Calculated properties

SevenNet-0 (machine-learned potential) gives VW₂HfN₂ [P4mm] a formation energy of -0.7 eV per atom.
PBE predicts that AlMn₃Hf₂ [P6₃/mmc] has a formation energy of -0.3 eV per atom.
MACE-MPA-0+D3(BJ) (machine-learned potential) gives Cd₄SeTe₃ [Pm] a formation energy of -0.4 eV per atom.
LDA predicts that ScGa₂N₃ [P6₃mc] (remark: doubtful: it includes the strain energy of another functional's geometry) has a formation energy of -1.1 eV per atom.
r2SCAN predicts that α-CsPbI3 [Pm-3m] has a formation energy of -1.3 eV per atom. As measured, CsPbI3 (Pnma) has a formation enthalpy of -538.9 kJ/mol (solution calorimetry in DMSO).
PBEsol gives CuPtCo [P3m1] a formation energy of 0.0 eV per atom.
PBE gives Ti₂P₄Se [P6̄m2] (remark: doubtful: it includes the strain energy of another functional's geometry) a formation energy of -0.1 eV per atom.
r2SCAN predicts that W₂CO [Cc] has a formation energy of -0.3 eV per atom.
PBE gives Al4As3P [P-43m] a formation energy of -0.5 eV per atom.
RPBE gives NiCo₂TiSi₂ [Pmn2₁] (remark: doubtful: it includes the strain energy of another functional's geometry) a formation energy of -0.6 eV per atom.
PBE+D3(BJ) gives CuMgPCl [R3m] a formation energy of -0.7 eV per atom.
PBEsol gives FeLaO₃ [Pm3̄m] a formation energy of -2.5 eV per atom. Measurements on FeLaO3 (Pnma) find a formation enthalpy of -2.848 eV/atom (298 K).
MACE-MPA-0 (machine-learned potential) predicts that Pb2ZrTiO6 [Pmm2] (started as Pm) has a formation energy of -2.5 eV per atom.
PBE predicts that CuCo [Pmm2] (remark: doubtful: it includes the strain energy of another functional's geometry) has a formation energy of 0.2 eV per atom.
PBE+D3(BJ) predicts that Ga₃InTe₂Se₂ [P3m1] has a formation energy of -0.4 eV per atom.
PBE predicts that Sr2TiSnO6 [P4/mmm] has a formation energy of -2.6 eV per atom.
vdW-DF-cx gives IrWO₄ [Pmmm] (remark: doubtful: it includes the strain energy of another functional's geometry) a formation energy of -1.5 eV per atom.
PBE predicts that a sheet of Mn2PVS6 has a formation energy of -0.5 eV per atom.
PBE predicts that TaAs [P6̄m2] (remark: doubtful: it includes the strain energy of another functional's geometry) has a formation energy of -0.5 eV per atom.
LAK predicts that AlIr [Pnma] (remark: doubtful: it includes the strain energy of another functional's geometry) has a formation energy of -0.7 eV per atom. When AlIr (Pm-3m) is measured, the formation enthalpy is -185 kJ/mol (give or take 0.018, by direct synthesis calorimetry).
SevenNet-l3i5 (machine-learned potential) predicts that AgW [Cmmm] has a formation energy of 0.7 eV per atom.
PBEsol predicts that Mg₃Ni₄Si₃ [Pm] has a formation energy of -0.4 eV per atom.
SevenNet-l3i5 (machine-learned potential) gives Zn₅CuO₆ [P4̄m2] a formation energy of -1.2 eV per atom.
PBEsol gives AgRbO [P4/nmm] a formation energy of -0.2 eV per atom.
LDA gives a two-dimensional structure of MgO a formation energy of -2.5 eV per atom.
r²SCAN+rVV10 predicts that HgCuAg [Imma] (remark: doubtful: it includes the strain energy of another functional's geometry) has a formation energy of 0.2 eV per atom.
r2SCAN predicts that LaTiBiO6 [P312] (remark: doubtful: it includes the strain energy of another functional's geometry) has a formation energy of -2.6 eV per atom.
MACE-MPA-0 (machine-learned potential) gives Ni₅Mn₂ [Immm] a formation energy of 0.0 eV per atom.
MACE-MPA-0 (machine-learned potential) predicts that NbTaS₅ [I4mm] has a formation energy of -0.5 eV per atom.
PBEsol predicts that Co2MoAl [Fm-3m] has a formation energy of -0.2 eV per atom.
LDA gives TeSe₃ [Fmmm] (remark: doubtful: it includes the strain energy of another functional's geometry) a formation energy of 0.1 eV per atom.
PBE+D3(BJ) predicts that SnGeS₃Se [P3m1] has a formation energy of -0.4 eV per atom.